Simulation summary

Q: What does r2SCAN give for ordered Sr0.5Ca0.5Cu2 [Immm]?
A: The unscreened Drude plasma frequency ħω_p is 5.32 eV, the lowest of the three principal unscreened plasma energies is 4.38 eV, the lowest plasmon frequency is 7.29 eV, the plasmonic FOM (−Re ε/Im ε) at 633 nm is 0.59, the solar absorptivity of the opaque material is 36 % and the luminous transmittance of a 10 nm thick film is 38 %.

Q: What does r2SCAN give for AgNi2Sr2 [Immm]?
A: The unscreened Drude plasma frequency ħω_p is 3.59 eV, the lowest of the three principal unscreened plasma energies is 3.11 eV, the lowest plasmon frequency is 7.16 eV, the plasmonic FOM (−Re ε/Im ε) at 633 nm is 0.08, the solar absorptivity of the opaque material is 46 % and the luminous transmittance of a 10 nm thick film is 31 %.

Task: estimate the r2SCAN result for Hg3Gd [P63/mmc].
Answer: unscreened Drude plasma frequency ħω_p 4.69 eV, lowest of the three principal unscreened plasma energies 4.56 eV, lowest plasmon frequency 11.40 eV, plasmonic FOM (−Re ε/Im ε) at 633 nm 0.63, solar absorptivity of the opaque material 31 % and luminous transmittance of a 10 nm thick film 29 %

Task: estimate the r2SCAN result for ordered CaMg0.5Zn1.5Ga2 [P-4m2].
Answer: unscreened Drude plasma frequency ħω_p 5.93 eV, lowest of the three principal unscreened plasma energies 5.14 eV, lowest plasmon frequency 12.93 eV, plasmonic FOM (−Re ε/Im ε) at 633 nm 0.23, solar absorptivity of the opaque material 36 % and luminous transmittance of a 10 nm thick film 23 %

Q: What does r2SCAN give for ZnCu2Ca3 [P4/mmm]?
A: The unscreened Drude plasma frequency ħω_p is 6.03 eV, the lowest plasmon frequency is 11.12 eV, the plasmonic FOM (−Re ε/Im ε) at 633 nm is 0.86, the solar absorptivity of the opaque material is 31 %, the luminous transmittance of a 10 nm thick film is 52 % and the hyperbolic window width is 0.00 eV.

Q: What does r2SCAN give for Al3Ag [P-1]?
A: The unscreened Drude plasma frequency ħω_p is 8.33 eV, the lowest of the three principal unscreened plasma energies is 7.94 eV, the lowest plasmon frequency is 15.09 eV, the plasmonic FOM (−Re ε/Im ε) at 633 nm is 1.0, the solar absorptivity of the opaque material is 17 % and the luminous transmittance of a 10 nm thick film is 13 %.

Task: estimate the r2SCAN result for GaZnBa [C2/m].
Answer: unscreened Drude plasma frequency ħω_p 3.46 eV, lowest of the three principal unscreened plasma energies 2.71 eV, lowest plasmon frequency 9.99 eV, solar absorptivity of the opaque material 49 %, luminous transmittance of a 10 nm thick film 31 % and hyperbolic window width 0.00 eV

Task: estimate the r2SCAN result for Ca2PtIn8 [P4/mmm].
Answer: unscreened Drude plasma frequency ħω_p 5.22 eV, lowest of the three principal unscreened plasma energies 4.38 eV, lowest plasmon frequency 11.60 eV, plasmonic FOM (−Re ε/Im ε) at 633 nm 0.91, solar absorptivity of the opaque material 25 % and luminous transmittance of a 10 nm thick film 19 %

Task: estimate the r2SCAN result for Zn3AuRh2 [Cmmm].
Answer: unscreened Drude plasma frequency ħω_p 4.70 eV, lowest of the three principal unscreened plasma energies 4.35 eV, lowest plasmon frequency 18.29 eV, plasmonic FOM (−Re ε/Im ε) at 633 nm 0.11, solar absorptivity of the opaque material 41 % and luminous transmittance of a 10 nm thick film 25 %

Q: What does r2SCAN give for Ga2Ta3Hf [Fmm2]?
A: The unscreened Drude plasma frequency ħω_p is 3.67 eV, the lowest of the three principal unscreened plasma energies is 2.82 eV, the lowest plasmon frequency is 19.11 eV, the solar absorptivity of the opaque material is 45 %, the luminous transmittance of a 10 nm thick film is 22 % and the hyperbolic window width is 0.00 eV.

Task: estimate the r2SCAN+rVV10 result for La2CaN [P-3m1].
Answer: unscreened Drude plasma frequency ħω_p 2.31 eV, lowest plasmon frequency 10.76 eV, plasmonic FOM (−Re ε/Im ε) at 633 nm 0.75, solar absorptivity of the opaque material 45 %, luminous transmittance of a 10 nm thick film 55 % and hyperbolic window width 0.00 eV

Q: What does r2SCAN give for PuNi3-type Fe3Gd [R-3m]?
A: The unscreened Drude plasma frequency ħω_p is 2.73 eV, the lowest of the three principal unscreened plasma energies is 2.41 eV, the lowest plasmon frequency is 8.61 eV, the plasmonic FOM (−Re ε/Im ε) at 633 nm is 0.04, the solar absorptivity of the opaque material is 43 % and the luminous transmittance of a 10 nm thick film is 22 %.

Task: estimate the r2SCAN result for WTa2 [Cmcm].
Answer: unscreened Drude plasma frequency ħω_p 6.69 eV, lowest of the three principal unscreened plasma energies 5.81 eV, lowest plasmon frequency 23.45 eV, plasmonic FOM (−Re ε/Im ε) at 633 nm 0.05, solar absorptivity of the opaque material 36 % and luminous transmittance of a 10 nm thick film 25 %

Q: What does r2SCAN give for Zr3RhAu2Al3 [P-62m]?
A: The unscreened Drude plasma frequency ħω_p is 2.79 eV, the lowest of the three principal unscreened plasma energies is 2.10 eV, the lowest plasmon frequency is 15.74 eV, the solar absorptivity of the opaque material is 46 %, the luminous transmittance of a 10 nm thick film is 25 % and the hyperbolic window width is 0.00 eV.

Task: estimate the r2SCAN result for Zr5RuRh4 [P4/mmm].
Answer: unscreened Drude plasma frequency ħω_p 5.56 eV, lowest of the three principal unscreened plasma energies 5.32 eV, lowest plasmon frequency 11.40 eV, plasmonic FOM (−Re ε/Im ε) at 633 nm 0.11, solar absorptivity of the opaque material 41 % and luminous transmittance of a 10 nm thick film 38 %

Q: What does r2SCAN give for RuSrO3 [P63/mmc]?
A: The unscreened Drude plasma frequency ħω_p is 1.87 eV, the lowest of the three principal unscreened plasma energies is 1.63 eV, the lowest plasmon frequency is 10.92 eV, the solar absorptivity of the opaque material is 72 %, the luminous transmittance of a 10 nm thick film is 81 % and the hyperbolic window width is 0.00 eV.
As measured, RuSrO3 (Pnma) has a plasma energy of 3.41 eV (film, Drude-Lorentz fit to ellipsometry).

Q: What does r2SCAN give for GaZn2BaP [I4mm]?
A: The unscreened Drude plasma frequency ħω_p is 3.18 eV, the lowest of the three principal unscreened plasma energies is 2.43 eV, the lowest plasmon frequency is 12.55 eV, the solar absorptivity of the opaque material is 51 %, the luminous transmittance of a 10 nm thick film is 21 % and the hyperbolic window width is 0.00 eV.

Task: estimate the r2SCAN result for NiTmGe2 [Cmcm].
Answer: unscreened Drude plasma frequency ħω_p 4.71 eV, lowest of the three principal unscreened plasma energies 3.59 eV, lowest plasmon frequency 17.02 eV, solar absorptivity of the opaque material 44 %, luminous transmittance of a 10 nm thick film 27 % and hyperbolic window width 0.00 eV

Q: What does r2SCAN+U give for W4LaO12 [Im-3m]?
A: The unscreened Drude plasma frequency ħω_p is 4.60 eV, the lowest plasmon frequency is 2.24 eV, the transparency bandwidth above the plasmon resonance is 1.69 eV, the plasmonic FOM (−Re ε/Im ε) at 633 nm is 4.3, the solar absorptivity of the opaque material is 35 % and the luminous transmittance of a 10 nm thick film is 96 %.

Q: What does r2SCAN give for Be [P63/mmc]?
A: The unscreened Drude plasma frequency ħω_p is 5.94 eV, the lowest of the three principal unscreened plasma energies is 4.95 eV, the solar absorptivity of the opaque material is 44 %, the luminous transmittance of a 10 nm thick film is 25 %, the hyperbolic window width is 0.00 eV and the absorptive part ε_2 of the interband dielectric function averaged from 800 to 2500 nm is 17.

Q: What does r2SCAN give for Ni4Mg8B [Fd-3m]?
A: The unscreened Drude plasma frequency ħω_p is 3.33 eV, the lowest plasmon frequency is 13.19 eV, the plasmonic FOM (−Re ε/Im ε) at 633 nm is 0.40, the solar absorptivity of the opaque material is 32 %, the luminous transmittance of a 10 nm thick film is 19 % and the absorptive part ε_2 of the interband dielectric function averaged from 800 to 2500 nm is 46.

Task: estimate the r2SCAN result for Zr6NiP2 [P-62m].
Answer: unscreened Drude plasma frequency ħω_p 3.15 eV, lowest of the three principal unscreened plasma energies 2.25 eV, lowest plasmon frequency 17.95 eV, solar absorptivity of the opaque material 42 %, luminous transmittance of a 10 nm thick film 22 % and hyperbolic window width 0.00 eV

Q: What does r2SCAN give for PtPdB [P2/m]?
A: The unscreened Drude plasma frequency ħω_p is 5.53 eV, the lowest of the three principal unscreened plasma energies is 4.31 eV, the lowest plasmon frequency is 21.75 eV, the solar absorptivity of the opaque material is 47 %, the luminous transmittance of a 10 nm thick film is 27 % and the hyperbolic window width is 0.18 eV.

Q: What does r2SCAN give for Zn6AuPt2 [C2/m]?
A: The unscreened Drude plasma frequency ħω_p is 6.58 eV, the lowest of the three principal unscreened plasma energies is 6.02 eV, the lowest plasmon frequency is 14.38 eV, the plasmonic FOM (−Re ε/Im ε) at 633 nm is 0.57, the solar absorptivity of the opaque material is 29 % and the luminous transmittance of a 10 nm thick film is 25 %.